DFT results

O2 W1 in P4₂/mnm, cell parameters taken from CrO₂ by PW91 → density of states within about 0.2 eV of the Fermi level 0.539 states/eV per atom
Ba2CuTlO5 in P4/mmm, +1% biaxial strain in the (001) plane by PBE → strain normal to the (001) plane -0.993 %
I1 O4 Rb1 in F-43m by AM05 → lowest optical phonon at the zone centre (negative if imaginary) -85.89 cm⁻¹
Al1 As2 Ga2 P1 in Cm, (001) plane strained biaxially by -2% by PBEsol → lattice constant a 12.85 Å, lattice constant b 3.876 Å, lattice constant c 5.666 Å, density 4.505 g/cm³, mean distance to the nearest neighbour 2.373 Å, shortest distance from Ga to its first shell of neighbours 2.349 Å
Mg5 O6 Zn1 in C2/m, (001) plane strained biaxially by -1% by rigid-ion Morse (force field) → volume 9.3 Å³/atom
Fe3Ni2 in C2/m by PW91 → net moment 1.72 μB/atom; vs observed: Fe0.6Ni0.4 (alloy, Fm-3m): saturation moment per atom = 1.82 μB
Pb3 Se2 Te1 in C2/c, (100) plane strained biaxially by -0.8% by GFN1-xTB (tight binding) → volume 27.1 Å³/atom
wurtzite ZnSe by PBEsol → calculated smallest direct gap 1.116 eV; vs observed: band gap = 2.8 eV (wurtzite, 0 K, direct)
rock-salt LiBr in Fm-3m by PBEsol → calculated smallest direct gap 4.971 eV; vs observed: band gap = 7.95 eV (NaCl structure)
Ag2 Au3 Pd2 Si3 in P2/m by PET-OMat-S (machine-learned potential) → bulk modulus 114 GPa
B1 In1 N1 P1 in P3m1 by MACE-MPA-0 (machine-learned potential) → elastic constant C44 27.47 GPa, Poisson's ratio (Hill average) 0.283, longitudinal speed of sound in a polycrystal 5.064 km/s, transverse speed of sound in a polycrystal 2.784 km/s, elastic Debye temperature 381.4 K
K1 O3 Rb1 Sn2 in R-3m, (0001) plane strained biaxially by +1% by PBEsol → strain normal to the (0001) plane -0.200 %
YZnGaO4 in R3m, +0.8% biaxial strain in the (10-10) plane by BLYP → mean electron mass 0.36 m_e
GeSi2N4 in Pm, -3% uniaxial strain along [010] by HSE06@PBE → calculated band gap 5.32 eV
Ca1 Hf2 O6 Pb1 in P4/mmm by B3LYP → calculated band gap 4.88 eV
KLaTe2 in R-3m by PBEsol → calculated band gap 1.53 eV
Ga2AsBr in R3m, -0.5% biaxial strain in the (0001) plane by LDA → volume 25.9 Å³/atom
Au2 Ca1 O4 in I4₁/a, cell parameters taken from SrAu₂O₄ by PW91 (remark: doubtful) → hole mass (harmonic mean over directions) 2.542 m_e
L12 Ni₃Pd in Pm-3m by PBE → net moment 0.60 μB/atom; vs observed: Ni0.75Pd0.25 (alloy, Fm-3m): saturation moment per atom = 0.59 μB
C1 O2 in P6₄22 by PBE → calculated smallest direct gap 6.364 eV
Au1 In1 Ni1 in P3m1 by SevenNet-0 (machine-learned potential) → energy of formation -0.07 eV/atom
pyrochlore Sc₂Ge₂O₇, (111) plane strained biaxially by -1.6% by PBEsol → calculated smallest direct gap 3.899 eV
Bi2 S3, two-dimensional (2D) nanosheet by SCAN → electron affinity 5.40 eV
Hf1 Se1 Te1, two-dimensional (2D) nanosheet, strained -1% along both in-plane axes by PBEsol → mean distance to the nearest neighbour 2.714 Å, height between the outermost atoms 3.384 Å, shortest distance from Te to its first shell of neighbours 2.871 Å, longest distance from Te to its first shell of neighbours 2.871 Å
ordered Ta₀.₅Nb₀.₅S₂ in P-3m1 by PBE+D3(BJ) → lattice constant a 3.324 Å, lattice constant c 23.01 Å, density 6.063 g/cm³, mean distance to the nearest neighbour 2.467 Å, shortest distance from Nb to its first shell of neighbours 2.467 Å, longest distance from Nb to its first shell of neighbours 2.468 Å
In2 P3 Tl1 in P3m1, +3% axial strain in the [1-100] direction by SevenNet-l3i5 (machine-learned potential) (remark: without LO-TO splitting) → top optical phonon 322 cm-1
Hg1 Mg2 O4 Zn1 in P4/mmm by r2SCAN → volume 11.2 Å³/atom
C2 Si1 Ti1 in P3m1 by MACE-MPA-0+D3(BJ) (machine-learned potential) → lowest optical phonon at the zone centre (negative if imaginary) 195.7 cm⁻¹
Ge1 S1 Se7 Sn3, two-dimensional (2D) nanosheet, strained +1% along both in-plane axes by HSE06+D3(BJ) → calculated smallest direct gap 1.292 eV
Mo1 Sb2 in Pnnm by r2SCAN → density of states within about 0.2 eV of the Fermi level 0.692 states/eV per atom
HfZrTiN3 in Imm2, +0.8% uniaxial strain along [100] by PET-OMAD-S (machine-learned potential) → energy relative to the unstrained cell 0.667 meV/atom, uniaxial stress, positive in tension 2.436 GPa
δ-TiN, (110) plane strained biaxially by -0.75% by PBE → density of states within about 0.2 eV of the Fermi level 0.420 states/eV per atom, mean Fermi velocity 7.055 10⁵ m/s, energy relative to the unstrained cell 2.122 meV/atom, mean in-plane stress, positive in tension -4.544 GPa